Simulation summary

formula, space group, system, functional, result, experiment
BaZn(CO₃)₂, No. 148, -, "r2SCAN, harmonic", "lowest zone-center optical phonon frequency from r2SCAN (imaginary modes shown as negative) -46 cm-1; highest zone-centre mode frequency from r²SCAN, neglecting LO–TO splitting 1413 cm-1; r2SCAN minimum phonon frequency ω_min over cell-doubling modes (< 0 if imaginary) -38 cm-1; r2SCAN most negative phonon frequency (0 if no imaginary modes) -46 cm-1; ω_max (r2SCAN) 1552 cm-1", -
scheelite-type BaMoO4, I41/a, -, "r2SCAN, harmonic", "lowest zone-center optical phonon frequency from r2SCAN (imaginary modes shown as negative) 77 cm-1; highest zone-centre mode frequency from r²SCAN, neglecting LO–TO splitting 908 cm-1; r2SCAN minimum phonon frequency ω_min over cell-doubling modes (< 0 if imaginary) 48 cm-1; r2SCAN most negative phonon frequency (0 if no imaginary modes) 0 cm-1; ω_max (r2SCAN) 912 cm-1; avg. phonon freq. (DFT, r2SCAN) 342 cm-1", highest zone-centre phonon = 892 cm⁻¹ (spontaneous Raman)
MgTi₄N₅, No. 71, element: N, "r2SCAN, harmonic", "lowest zone-center optical phonon frequency from r2SCAN (imaginary modes shown as negative) 157 cm-1; highest zone-centre mode frequency from r²SCAN, neglecting LO–TO splitting 619 cm-1; r2SCAN minimum phonon frequency ω_min over cell-doubling modes (< 0 if imaginary) 63 cm-1; r2SCAN most negative phonon frequency (0 if no imaginary modes) 0 cm-1; ω_max (r2SCAN) 668 cm-1; avg. phonon freq. (DFT, r2SCAN) 404 cm-1", -
BaAg₂MnV₂O₈, No. 147, -, "harmonic phonons (r2SCAN+rVV10, with PBEsol+U's Born charges)", "lowest zone-center optical phonon frequency from r2SCAN (imaginary modes shown as negative) 43 cm-1; highest zone-centre mode frequency from r²SCAN, neglecting LO–TO splitting 878 cm-1; r2SCAN minimum phonon frequency ω_min over cell-doubling modes (< 0 if imaginary) -15 cm-1; r2SCAN most negative phonon frequency (0 if no imaginary modes) -15 cm-1; ω_max (r2SCAN) 929 cm-1", -
Rh2MoO6, P42/mnm, -, "r2SCAN+rVV10, harmonic", "lowest zone-center optical phonon frequency from r2SCAN (imaginary modes shown as negative) 113 cm-1; highest zone-centre mode frequency from r²SCAN, neglecting LO–TO splitting 778 cm-1; r2SCAN minimum phonon frequency ω_min over cell-doubling modes (< 0 if imaginary) -133 cm-1; r2SCAN most negative phonon frequency (0 if no imaginary modes) -133 cm-1; ω_max (r2SCAN) 778 cm-1", -
HfTaN₂, No. 123, -, "r2SCAN, harmonic", "lowest zone-center optical phonon frequency from r2SCAN (imaginary modes shown as negative) -56 cm-1; highest zone-centre mode frequency from r²SCAN, neglecting LO–TO splitting 516 cm-1; r2SCAN minimum phonon frequency ω_min over cell-doubling modes (< 0 if imaginary) -139 cm-1; r2SCAN most negative phonon frequency (0 if no imaginary modes) -139 cm-1; ω_max (r2SCAN) 599 cm-1", -
KAgZrS₃, No. 63, -, "r2SCAN+rVV10, harmonic", "lowest zone-center optical phonon frequency from r2SCAN (imaginary modes shown as negative) -63 cm-1; highest zone-centre mode frequency from r²SCAN, neglecting LO–TO splitting 323 cm-1; r2SCAN minimum phonon frequency ω_min over cell-doubling modes (< 0 if imaginary) -62 cm-1; r2SCAN most negative phonon frequency (0 if no imaginary modes) -63 cm-1; ω_max (r2SCAN) 329 cm-1", -
Zr₃₅Ti₃₆IrAl₃₆, No. 166, element: Ir, "r2SCAN, harmonic", "lowest zone-center optical phonon frequency from r2SCAN (imaginary modes shown as negative) 33 cm-1; highest zone-centre mode frequency from r²SCAN, neglecting LO–TO splitting 347 cm-1; r2SCAN most negative phonon frequency (0 if no imaginary modes) 0 cm-1; ω_max (r2SCAN) 347 cm-1; avg. phonon freq. (DFT, r2SCAN) 207 cm-1; r2SCAN ratio of the top to the bottom of the first phonon gap (1 if gapless) 1.03", -
Ba7Ca(O2)8, Cm, -, "r2SCAN, harmonic", "lowest zone-center optical phonon frequency from r2SCAN (imaginary modes shown as negative) 62 cm-1; highest zone-centre mode frequency from r²SCAN, neglecting LO–TO splitting 921 cm-1; r2SCAN minimum phonon frequency ω_min over cell-doubling modes (< 0 if imaginary) 41 cm-1; r2SCAN most negative phonon frequency (0 if no imaginary modes) 0 cm-1; ω_max (r2SCAN) 921 cm-1; avg. phonon freq. (DFT, r2SCAN) 261 cm-1", -
ZnTiN₂, No. 166, -, "r2SCAN, harmonic", "lowest zone-center optical phonon frequency from r2SCAN (imaginary modes shown as negative) -139 cm-1; highest zone-centre mode frequency from r²SCAN, neglecting LO–TO splitting 667 cm-1; r2SCAN minimum phonon frequency ω_min over cell-doubling modes (< 0 if imaginary) -127 cm-1; r2SCAN most negative phonon frequency (0 if no imaginary modes) -139 cm-1; ω_max (r2SCAN) 678 cm-1", -
Be₁₅PbGe₁₆P₃₂, No. 81, -, "r2SCAN, harmonic", "lowest zone-center optical phonon frequency from r2SCAN (imaginary modes shown as negative) 28 cm-1; highest zone-centre mode frequency from r²SCAN, neglecting LO–TO splitting 607 cm-1; r2SCAN minimum phonon frequency ω_min over cell-doubling modes (< 0 if imaginary) 7 cm-1; r2SCAN most negative phonon frequency (0 if no imaginary modes) 0 cm-1; ω_max (r2SCAN) 607 cm-1; avg. phonon freq. (DFT, r2SCAN) 322 cm-1", -
Nb₃B₂, No. 127, element: Nb, "r2SCAN, harmonic", "lowest zone-center optical phonon frequency from r2SCAN (imaginary modes shown as negative) 193 cm-1; highest zone-centre mode frequency from r²SCAN, neglecting LO–TO splitting 648 cm-1; r2SCAN minimum phonon frequency ω_min over cell-doubling modes (< 0 if imaginary) 115 cm-1; r2SCAN most negative phonon frequency (0 if no imaginary modes) 0 cm-1; ω_max (r2SCAN) 648 cm-1; avg. phonon freq. (DFT, r2SCAN) 345 cm-1", -
KAlTe₂, No. 140, -, "r2SCAN, harmonic", "lowest zone-center optical phonon frequency from r2SCAN (imaginary modes shown as negative) 59 cm-1; highest zone-centre mode frequency from r²SCAN, neglecting LO–TO splitting 343 cm-1; r2SCAN minimum phonon frequency ω_min over cell-doubling modes (< 0 if imaginary) 36 cm-1; r2SCAN most negative phonon frequency (0 if no imaginary modes) 0 cm-1; ω_max (r2SCAN) 358 cm-1; avg. phonon freq. (DFT, r2SCAN) 139 cm-1", -
spinel MgRh₂O₄, No. 227, -, "r2SCAN, harmonic", "lowest zone-center optical phonon frequency from r2SCAN (imaginary modes shown as negative) 178 cm-1; highest zone-centre mode frequency from r²SCAN, neglecting LO–TO splitting 622 cm-1; r2SCAN minimum phonon frequency ω_min over cell-doubling modes (< 0 if imaginary) 93 cm-1; r2SCAN most negative phonon frequency (0 if no imaginary modes) 0 cm-1; ω_max (r2SCAN) 645 cm-1; avg. phonon freq. (DFT, r2SCAN) 399 cm-1", -
WRh2, Pnma, -, "r2SCAN, harmonic", "lowest zone-center optical phonon frequency from r2SCAN (imaginary modes shown as negative) 112 cm-1; highest zone-centre mode frequency from r²SCAN, neglecting LO–TO splitting 257 cm-1; r2SCAN minimum phonon frequency ω_min over cell-doubling modes (< 0 if imaginary) 61 cm-1; r2SCAN most negative phonon frequency (0 if no imaginary modes) 0 cm-1; ω_max (r2SCAN) 265 cm-1; avg. phonon freq. (DFT, r2SCAN) 176 cm-1", -
La24BiGa7O48, Cm, -, "r2SCAN, harmonic", "lowest zone-center optical phonon frequency from r2SCAN (imaginary modes shown as negative) -34 cm-1; highest zone-centre mode frequency from r²SCAN, neglecting LO–TO splitting 649 cm-1; r2SCAN minimum phonon frequency ω_min over cell-doubling modes (< 0 if imaginary) -41 cm-1; r2SCAN most negative phonon frequency (0 if no imaginary modes) -41 cm-1; ω_max (r2SCAN) 650 cm-1", -
Si(CN₂)₂, No. 224, -, "r2SCAN, harmonic", "lowest zone-center optical phonon frequency from r2SCAN (imaginary modes shown as negative) -65 cm-1; highest zone-centre mode frequency from r²SCAN, neglecting LO–TO splitting 2460 cm-1; r2SCAN minimum phonon frequency ω_min over cell-doubling modes (< 0 if imaginary) -60 cm-1; r2SCAN most negative phonon frequency (0 if no imaginary modes) -65 cm-1; ω_max (r2SCAN) 2478 cm-1", -
LiV₂N₃, No. 63, -, "r2SCAN, harmonic", "lowest zone-center optical phonon frequency from r2SCAN (imaginary modes shown as negative) 144 cm-1; highest zone-centre mode frequency from r²SCAN, neglecting LO–TO splitting 670 cm-1; r2SCAN minimum phonon frequency ω_min over cell-doubling modes (< 0 if imaginary) 72 cm-1; r2SCAN most negative phonon frequency (0 if no imaginary modes) 0 cm-1; ω_max (r2SCAN) 703 cm-1; avg. phonon freq. (DFT, r2SCAN) 407 cm-1", -
Y₈Al₇SbO₂₄, No. 2, -, "r2SCAN, harmonic", "lowest zone-center optical phonon frequency from r2SCAN (imaginary modes shown as negative) 67 cm-1; highest zone-centre mode frequency from r²SCAN, neglecting LO–TO splitting 737 cm-1; r2SCAN minimum phonon frequency ω_min over cell-doubling modes (< 0 if imaginary) 44 cm-1; r2SCAN most negative phonon frequency (0 if no imaginary modes) 0 cm-1; ω_max (r2SCAN) 800 cm-1; avg. phonon freq. (DFT, r2SCAN) 372 cm-1", -
Mg₂InN, No. 194, -, "r2SCAN, harmonic", "lowest zone-center optical phonon frequency from r2SCAN (imaginary modes shown as negative) 25 cm-1; highest zone-centre mode frequency from r²SCAN, neglecting LO–TO splitting 500 cm-1; r2SCAN minimum phonon frequency ω_min over cell-doubling modes (< 0 if imaginary) 12 cm-1; r2SCAN most negative phonon frequency (0 if no imaginary modes) 0 cm-1; ω_max (r2SCAN) 624 cm-1; avg. phonon freq. (DFT, r2SCAN) 280 cm-1", -
Ti₃GaC₄, No. 221, -, "r2SCAN, harmonic", "lowest zone-center optical phonon frequency from r2SCAN (imaginary modes shown as negative) 162 cm-1; highest zone-centre mode frequency from r²SCAN, neglecting LO–TO splitting 600 cm-1; r2SCAN minimum phonon frequency ω_min over cell-doubling modes (< 0 if imaginary) 137 cm-1; r2SCAN most negative phonon frequency (0 if no imaginary modes) 0 cm-1; ω_max (r2SCAN) 711 cm-1; avg. phonon freq. (DFT, r2SCAN) 391 cm-1", -
AlAsO₃, No. 148, -, "r2SCAN+rVV10, harmonic", "lowest zone-center optical phonon frequency from r2SCAN (imaginary modes shown as negative) 192 cm-1; highest zone-centre mode frequency from r²SCAN, neglecting LO–TO splitting 811 cm-1; r2SCAN minimum phonon frequency ω_min over cell-doubling modes (< 0 if imaginary) 26 cm-1; r2SCAN most negative phonon frequency (0 if no imaginary modes) 0 cm-1; ω_max (r2SCAN) 854 cm-1; avg. phonon freq. (DFT, r2SCAN) 438 cm-1", -
ZrMoN₂, No. 194, -, "r2SCAN, harmonic", "lowest zone-center optical phonon frequency from r2SCAN (imaginary modes shown as negative) 91 cm-1; highest zone-centre mode frequency from r²SCAN, neglecting LO–TO splitting 596 cm-1; r2SCAN minimum phonon frequency ω_min over cell-doubling modes (< 0 if imaginary) 53 cm-1; r2SCAN most negative phonon frequency (0 if no imaginary modes) 0 cm-1; ω_max (r2SCAN) 637 cm-1; avg. phonon freq. (DFT, r2SCAN) 349 cm-1", -
Mg₁₈Hg₁₇SnS₃₆, No. 5, -, "r2SCAN, harmonic", "lowest zone-center optical phonon frequency from r2SCAN (imaginary modes shown as negative) 11 cm-1; highest zone-centre mode frequency from r²SCAN, neglecting LO–TO splitting 375 cm-1; r2SCAN most negative phonon frequency (0 if no imaginary modes) 0 cm-1; ω_max (r2SCAN) 380 cm-1; avg. phonon freq. (DFT, r2SCAN) 194 cm-1; r2SCAN ratio of the top to the bottom of the first phonon gap (1 if gapless) 1.05", -
Pb₃₁SnSe₃₂, No. 221, -, "r2SCAN+rVV10, harmonic", "lowest zone-center optical phonon frequency from r2SCAN (imaginary modes shown as negative) 21 cm-1; highest zone-centre mode frequency from r²SCAN, neglecting LO–TO splitting 147 cm-1; r2SCAN minimum phonon frequency ω_min over cell-doubling modes (< 0 if imaginary) 37 cm-1; r2SCAN most negative phonon frequency (0 if no imaginary modes) 0 cm-1; ω_max (r2SCAN) 155 cm-1; avg. phonon freq. (DFT, r2SCAN) 82 cm-1", -
MgAuGa, No. 189, -, "r2SCAN, harmonic", "lowest zone-center optical phonon frequency from r2SCAN (imaginary modes shown as negative) 65 cm-1; highest zone-centre mode frequency from r²SCAN, neglecting LO–TO splitting 244 cm-1; r2SCAN minimum phonon frequency ω_min over cell-doubling modes (< 0 if imaginary) 1 cm-1; r2SCAN most negative phonon frequency (0 if no imaginary modes) 0 cm-1; ω_max (r2SCAN) 244 cm-1; avg. phonon freq. (DFT, r2SCAN) 139 cm-1", -
Sc₂GeO₂, No. 139, -, "r2SCAN+rVV10, harmonic", "lowest zone-center optical phonon frequency from r2SCAN (imaginary modes shown as negative) 68 cm-1; highest zone-centre mode frequency from r²SCAN, neglecting LO–TO splitting 651 cm-1; r2SCAN minimum phonon frequency ω_min over cell-doubling modes (< 0 if imaginary) -91 cm-1; r2SCAN most negative phonon frequency (0 if no imaginary modes) -91 cm-1; ω_max (r2SCAN) 721 cm-1", -
Cu₂ZnAl, No. 25, -, "r2SCAN, harmonic", "lowest zone-center optical phonon frequency from r2SCAN (imaginary modes shown as negative) 137 cm-1; highest zone-centre mode frequency from r²SCAN, neglecting LO–TO splitting 302 cm-1; r2SCAN minimum phonon frequency ω_min over cell-doubling modes (< 0 if imaginary) -58 cm-1; r2SCAN most negative phonon frequency (0 if no imaginary modes) -58 cm-1; ω_max (r2SCAN) 328 cm-1", -
Sc6IrO12, R-3, -, "harmonic phonons (r2SCAN, with PBEsol+U's Born charges)", "lowest zone-center optical phonon frequency from r2SCAN (imaginary modes shown as negative) 144 cm-1; highest zone-centre mode frequency from r²SCAN, neglecting LO–TO splitting 757 cm-1; r2SCAN minimum phonon frequency ω_min over cell-doubling modes (< 0 if imaginary) 63 cm-1; r2SCAN most negative phonon frequency (0 if no imaginary modes) 0 cm-1; ω_max (r2SCAN) 760 cm-1; avg. phonon freq. (DFT, r2SCAN) 374 cm-1", -
Zr₂Sb, No. 139, -, "r2SCAN, harmonic", "lowest zone-center optical phonon frequency from r2SCAN (imaginary modes shown as negative) 77 cm-1; highest zone-centre mode frequency from r²SCAN, neglecting LO–TO splitting 263 cm-1; r2SCAN minimum phonon frequency ω_min over cell-doubling modes (< 0 if imaginary) 23 cm-1; r2SCAN most negative phonon frequency (0 if no imaginary modes) 0 cm-1; ω_max (r2SCAN) 263 cm-1; avg. phonon freq. (DFT, r2SCAN) 149 cm-1", -
alpha-NbO₂, -, -, "r2SCAN, harmonic", "lowest zone-center optical phonon frequency from r2SCAN (imaginary modes shown as negative) 72 cm-1; highest zone-centre mode frequency from r²SCAN, neglecting LO–TO splitting 777 cm-1; r2SCAN minimum phonon frequency ω_min over cell-doubling modes (< 0 if imaginary) 58 cm-1; r2SCAN most negative phonon frequency (0 if no imaginary modes) 0 cm-1; ω_max (r2SCAN) 778 cm-1; avg. phonon freq. (DFT, r2SCAN) 361 cm-1", -
ordered Mg₀.₅Zn₀.₅Ag, No. 225, -, "r2SCAN, harmonic", "lowest zone-center optical phonon frequency from r2SCAN (imaginary modes shown as negative) 98 cm-1; highest zone-centre mode frequency from r²SCAN, neglecting LO–TO splitting 242 cm-1; r2SCAN minimum phonon frequency ω_min over cell-doubling modes (< 0 if imaginary) 38 cm-1; r2SCAN most negative phonon frequency (0 if no imaginary modes) 0 cm-1; ω_max (r2SCAN) 249 cm-1; avg. phonon freq. (DFT, r2SCAN) 132 cm-1", -